{"formula": "O5 Ru1 W1", "sg": "Amm2, orthorhombic", "case": "+1.5% biaxial strain in the (010) plane", "xc": "DFT (r2SCAN)", "distance from ruthenium to the furthest atom in its first coordination sphere [Å]": 2.125, "strain perpendicular to the (010) plane [%]": -0.649}
{"formula": "diamond cubic Si", "sg": "Fd-3m", "xc": "PET-OMat-S (machine-learned potential)", "mean atomic volume [Å3/atom]": 20, "measured": "volume = 20.02 Å³/atom (298 K, diffraction)"}
{"formula": "AgBiO2", "sg": "P4mm", "xc": "DFT (PBE)", "remark": "doubtful: it includes the strain energy of another functional's geometry", "enthalpy of formation [eV atom⁻¹]": -0.5}
{"formula": "double perovskite Ba2ScNbO6", "xc": "hybrid DFT (HSE06)", "calculated Eg [eV]": 4.2}